HSE06+D3(BJ) predicts that tetragonal Bi4Ge3O12 (#139) has an onset of the high-absorption region (α ≥ 10/μm) of 4.787 eV, a reflectivity at 589 nm of 16.58 %, a real part of the complex refractive index at 589 nm of 2.374, a 589 nm extinction coefficient of 0.000, a real part of the complex refractive index at 193 nm of 2.937 and a 193 nm extinction coefficient of 1.686. Experimentally, Bi4Ge3O12 (I-43d) has a refractive index of 2.15 (quoted scintillator value).
WC gives cubic CaGeTe2 (#227) an onset of the high-absorption region (α ≥ 10/μm) of 1.852 eV, a reflectivity at 589 nm of 50.48 %, a real part of the complex refractive index at 589 nm of 5.570, a 589 nm extinction coefficient of 1.352, a real part of the complex refractive index at 193 nm of 0.635 and a 193 nm extinction coefficient of 1.450.
DFT (r2SCAN) gives monoclinic cesium potassium thallium chloride CsK2TlCl4 (#10) (under biaxial strain of +1.5% in the (010) plane) an onset of the high-absorption region (α ≥ 10/μm) of 4.882 eV, a reflectivity at 589 nm of 7.156 %, a real part of the complex refractive index at 589 nm of 1.730, a 589 nm extinction coefficient of 0.000, a real part of the complex refractive index at 193 nm of 1.417 and a 193 nm extinction coefficient of 0.744.
DFT (r2SCAN) gives orthorhombic Cu2AlBS4 (#42) an onset of the high-absorption region (α ≥ 10/μm) of 3.298 eV, a reflectivity at 589 nm of 23.36 %, a real part of the complex refractive index at 589 nm of 2.870, a 589 nm extinction coefficient of 0.043, a real part of the complex refractive index at 193 nm of 2.726 and a 193 nm extinction coefficient of 1.662.
r2SCAN+D3(BJ) gives rhombohedral lutetium sulfide Lu2S3 (#166) (in the Sc2S3 lattice) an onset of the high-absorption region (α ≥ 10/μm) of 2.917 eV, a reflectivity at 589 nm of 23.51 %, a real part of the complex refractive index at 589 nm of 2.883, a 589 nm extinction coefficient of 0.000, a real part of the complex refractive index at 193 nm of 2.098 and a 193 nm extinction coefficient of 1.366.
TM predicts that monoclinic strontium aluminum oxide SrAl2O4 (#4) ((010)-plane biaxial strain: -1.5%, cell clamped out of plane) has an onset of the high-absorption region (α ≥ 10/μm) of 5.754 eV, a reflectivity at 589 nm of 7.470 %, a real part of the complex refractive index at 589 nm of 1.752, a 589 nm extinction coefficient of 0.000, a real part of the complex refractive index at 193 nm of 2.150 and a 193 nm extinction coefficient of 0.256. Measurements on unstrained SrAl2O4 (P21) find a refractive index of 1.649 (at 589 nm, least principal value).
DFT (PBEsol) gives tetragonal Pb4GeS5 (#79) (under biaxial strain of -1.6% in the (001) plane) an onset of the high-absorption region (α ≥ 10/μm) of 1.198 eV, a reflectivity at 589 nm of 49.97 %, a real part of the complex refractive index at 589 nm of 5.075, a 589 nm extinction coefficient of 1.916, a real part of the complex refractive index at 193 nm of 1.077 and a 193 nm extinction coefficient of 1.812.
Hartree-Fock gives CdZnSSe (P63mc) (on the lattice of MgZnSSe) an onset of the high-absorption region (α ≥ 10/μm) of 9.077 eV, a reflectivity at 589 nm of 8.796 %, a real part of the complex refractive index at 589 nm of 1.843, a 589 nm extinction coefficient of 0.000, a real part of the complex refractive index at 193 nm of 2.009 and a 193 nm extinction coefficient of 0.000.
HSE03 predicts that trigonal calcium silver sulfide CaAg2S2 (#164) has an onset of the high-absorption region (α ≥ 10/μm) of 3.454 eV, a reflectivity at 589 nm of 21.16 %, a real part of the complex refractive index at 589 nm of 2.682, a 589 nm extinction coefficient of 0.222, a real part of the complex refractive index at 193 nm of 2.195 and a 193 nm extinction coefficient of 1.722.
DD-r2SCANH gives orthorhombic AgCNSe (#58) (in the AgCNS lattice) an onset of the high-absorption region (α ≥ 10/μm) of 4.513 eV, a reflectivity at 589 nm of 12.32 %, a real part of the complex refractive index at 589 nm of 2.082, a 589 nm extinction coefficient of 0.000, a real part of the complex refractive index at 193 nm of 2.199 and a 193 nm extinction coefficient of 1.464.
hybrid DFT (HSE06) predicts that monoclinic barium zirconium titanium oxide BaZrTiO5 (#15) has an onset of the high-absorption region (α ≥ 10/μm) of 5.749 eV, a reflectivity at 589 nm of 10.67 %, a real part of the complex refractive index at 589 nm of 1.970, a 589 nm extinction coefficient of 0.000, a real part of the complex refractive index at 193 nm of 2.635 and a 193 nm extinction coefficient of 0.819.
sX-LDA predicts that monoclinic Al3AsS3 (#8) has an onset of the high-absorption region (α ≥ 10/μm) of 3.978 eV, a reflectivity at 589 nm of 18.37 %, a real part of the complex refractive index at 589 nm of 2.500, a 589 nm extinction coefficient of 0.005, a real part of the complex refractive index at 193 nm of 2.370 and a 193 nm extinction coefficient of 2.230.
DFT (r2SCAN) predicts that monoclinic MgGaSiN3 (#9) has an onset of the high-absorption region (α ≥ 10/μm) of 5.402 eV, a reflectivity at 589 nm of 13.27 %, a real part of the complex refractive index at 589 nm of 2.146, a 589 nm extinction coefficient of 0.000, a real part of the complex refractive index at 193 nm of 2.857 and a 193 nm extinction coefficient of 0.740.
DFT (r2SCAN) predicts that tetragonal BaLaFeHfO6 (#82) (remark: not the ground state) has an onset of the high-absorption region (α ≥ 10/μm) of 2.811 eV, a reflectivity at 589 nm of 17.48 %, a real part of the complex refractive index at 589 nm of 2.437, a 589 nm extinction coefficient of 0.001, a real part of the complex refractive index at 193 nm of 2.480 and a 193 nm extinction coefficient of 0.816.
DFT-LDA predicts that ZnGa2S2TeSe (P1) has an onset of the high-absorption region (α ≥ 10/μm) of 2.270 eV, a reflectivity at 589 nm of 30.94 %, a real part of the complex refractive index at 589 nm of 3.484, a 589 nm extinction coefficient of 0.267, a real part of the complex refractive index at 193 nm of 1.822 and a 193 nm extinction coefficient of 2.201.
rev-vdW-DF2 gives tetradymite-type Bi2Se2Te an onset of the high-absorption region (α ≥ 10/μm) of 1.114 eV, a reflectivity at 589 nm of 67.78 %, a real part of the complex refractive index at 589 nm of 5.170, a 589 nm extinction coefficient of 5.110, a real part of the complex refractive index at 193 nm of 1.119 and a 193 nm extinction coefficient of 1.101.
hybrid DFT (HSE06) predicts that tetragonal lithium aluminum titanium selenide LiAlTiSe4 (#82) has an onset of the high-absorption region (α ≥ 10/μm) of 2.977 eV, a reflectivity at 589 nm of 19.92 %, a real part of the complex refractive index at 589 nm of 2.612, a 589 nm extinction coefficient of 0.000, a real part of the complex refractive index at 193 nm of 2.093 and a 193 nm extinction coefficient of 0.989.
TASK gives Ruddlesden-Popper Ba2SnO4 (#139) an onset of the high-absorption region (α ≥ 10/μm) of 5.514 eV, a reflectivity at 589 nm of 9.326 %, a real part of the complex refractive index at 589 nm of 1.879, a 589 nm extinction coefficient of 0.000, a real part of the complex refractive index at 193 nm of 2.241 and a 193 nm extinction coefficient of 0.317.
hybrid DFT (HSE06) predicts that rhombohedral CaSbO3 (#148) (in the CaBiO3 lattice) has an onset of the high-absorption region (α ≥ 10/μm) of 2.893 eV, a reflectivity at 589 nm of 16.93 %, a real part of the complex refractive index at 589 nm of 2.398, a 589 nm extinction coefficient of 0.000, a real part of the complex refractive index at 193 nm of 2.144 and a 193 nm extinction coefficient of 1.044.
DFT-LDA gives cubic ordered Sr0.25Ca0.75Po (#221) (under biaxial strain of +1.5% in the (110) plane) an onset of the high-absorption region (α ≥ 10/μm) of 2.328 eV, a reflectivity at 589 nm of 31.61 %, a real part of the complex refractive index at 589 nm of 3.540, a 589 nm extinction coefficient of 0.303, a real part of the complex refractive index at 193 nm of 1.013 and a 193 nm extinction coefficient of 2.025.
hybrid DFT (HSE06) predicts that tetragonal Ba2TiGeO6 (#123) has an onset of the high-absorption region (α ≥ 10/μm) of 4.521 eV, a reflectivity at 589 nm of 13.81 %, a real part of the complex refractive index at 589 nm of 2.183, a 589 nm extinction coefficient of 0.000, a real part of the complex refractive index at 193 nm of 1.926 and a 193 nm extinction coefficient of 0.592.
GW (G₀W₀@r2SCAN) gives alpha-BaCu2Se2 (under biaxial strain of -1.5% in the (001) plane) an onset of the high-absorption region (α ≥ 10/μm) of 2.149 eV, a reflectivity at 589 nm of 30.75 %, a real part of the complex refractive index at 589 nm of 3.430, a 589 nm extinction coefficient of 0.431, a real part of the complex refractive index at 193 nm of 2.398 and a 193 nm extinction coefficient of 1.668.
hybrid DFT (HSE06) predicts that chalcopyrite MgSiAs2 (I-42d) (-1.5% biaxial strain in the (100) plane) has an onset of the high-absorption region (α ≥ 10/μm) of 3.034 eV, a reflectivity at 589 nm of 26.96 %, a real part of the complex refractive index at 589 nm of 3.160, a 589 nm extinction coefficient of 0.001, a real part of the complex refractive index at 193 nm of 1.909 and a 193 nm extinction coefficient of 2.582.
GW (G₀W₀@r2SCAN) gives orthorhombic SnSeTe (#24) an onset of the high-absorption region (α ≥ 10/μm) of 2.724 eV, a reflectivity at 589 nm of 24.74 %, a real part of the complex refractive index at 589 nm of 2.979, a 589 nm extinction coefficient of 0.000, a real part of the complex refractive index at 193 nm of 2.007 and a 193 nm extinction coefficient of 1.837.